γ-AlH3, uniaxially strained by -1% along [100] by RPBE => average volume per atom 9.9 Å³/atom [experiment: unstrained AlH3 (Pnnm): volume 9.52 Å³/atom (293 K, diffraction)]
fluorite TiO2 [Fm-3m] by MS2 => computed minimum vertical band gap 2.246 eV [experiment: TiO2 (anatase, I41/amd): smallest direct gap 3.98 eV (experiment quoted from earlier work)]
ε-TiH2 [I4/mmm] by GGA-PBEsol => enthalpy of formation -0.60 eV per atom [experiment: formation enthalpy -144.3 kJ/mol, or -0.4985 eV/atom (298.15 K)]
TaNb2C3 [P-3m1], +1.2% uniaxial strain along [0001] by GGA-PBE => cell parameter a 3.158 Å, lattice parameter c 7.861 Å, ρ 9.849 g/cm3, average nearest-neighbour interatomic distance 2.239 Å, smallest first-neighbour distance of carbon 2.236 Å, longest C–X distance (X = first-shell neighbor) 2.259 Å
hexagonal TiS2 [P6_3/mmc] by PBE+D3(BJ) => computed Eg 0.00 eV [experiment: TiS2 (CdI2 type, P-3m1): band gap 0.3 eV (single crystal)]
rock-salt KCl [Fm-3m], at 2 GPa by GGA-PBE => average volume per atom 29.4 Å³/atom [experiment: KCl (Fm-3m) at ambient pressure: volume 31.15 Å³/atom (diffraction)]
K2TaNbO6 [R3m], at 4 GPa by r2SCAN meta-GGA => electron band mass 0.49 m_0
tetragonal NbBiSr2O6 [P4/mmm], at 5 GPa by GGA-PBE => cell parameter a 4.223 Å, lattice parameter c 8.389 Å, ρ 6.362 g/cm3, average nearest-neighbour interatomic distance 2.218 Å, smallest first-neighbour distance of strontium 2.947 Å, longest Sr–X distance (X = first-shell neighbor) 3.006 Å